Fe<sub>7</sub>NiB<sub>4</sub> in Amm2, No. 38 by DFT (PBE) => cell volume per atom 9.0 Å3/atom
Rh in Fm-3m by DFT (PBE) => cell volume per atom 14.0 Å3/atom [experiment: volume 13.75 Å³/atom (diffraction)]
Mo2WFe3Ge2 in Pmm2 by DFT (PBE) => cell volume per atom 13.9 Å3/atom
CuAgBr<sub>2</sub> in R3m, No. 160 by DFT (PBEsol) => cell volume per atom 25.1 Å3/atom